In2Ga3Sb5 (indium gallium antimonide) (space group I-4m2, No. 119) by BEEF-vdW -> volume per atom 33 Å³/atom
SrCo2O3 (space group Cmmm) by HSE12s (remark: doubtful: the cell isn't fully relaxed) -> volume per atom 13 Å³/atom
Mg-In compound Mg7In (space group Fm-3m, No. 225) by PET-MAD-S 1.6 (machine-learned potential) -> volume per atom 23 Å³/atom
La2LuScO6 (space group P21/c) by r2SCAN+SOC -> volume per atom 14 Å³/atom
NbAuAl (space group I4mm) by PET-OMAD-S (machine-learned potential) -> volume per atom 16 Å³/atom
Mo3Ir (space group Pm-3n) by DFT-LDA -> volume per atom 15 Å³/atom
PbCdSe2 (lead cadmium selenide) (space group P4/nmm, No. 129) by r²SCAN -> volume per atom 26 Å³/atom
RbCrS2 (rubidium chromium sulfide) (space group R3m, No. 160) by PET-OMat-S (machine-learned potential) -> volume per atom 22 Å³/atom
SnSi5 (space group I-4m2), at 3 GPa by PET-OMAD-S (machine-learned potential) -> volume per atom 21 Å³/atom
Rb2Na2HfTe4 (rubidium sodium hafnium telluride) (space group C222, No. 21) by MS0 -> volume per atom 43 Å³/atom
rutile CrO2 (space group P42/mnm) by PET-OMat-S (machine-learned potential) (remark: not the ground state) -> volume per atom 10 Å³/atom; vs measured: volume = 9.50 Å³/atom (diffraction)
TiAsSe (space group C2/m) by BEEF-vdW -> volume per atom 18 Å³/atom
NaTaOCl4 (space group C2, No. 5), -0.8% (100) biaxial strain by HSE06+D3(BJ) -> volume per atom 22 Å³/atom
RbTaSBr4 (space group C2) by DFT-LDA -> volume per atom 28 Å³/atom
GaAl3N4 (gallium aluminum nitride) (space group R-3m, No. 166), -3% (0001) biaxial strain by r²SCAN -> volume per atom 8 Å³/atom
CsNa2RhCl6 (cesium sodium rhodium chloride) (space group R-3, No. 148), under 4 GPa by DFT-LDA -> volume per atom 23 Å³/atom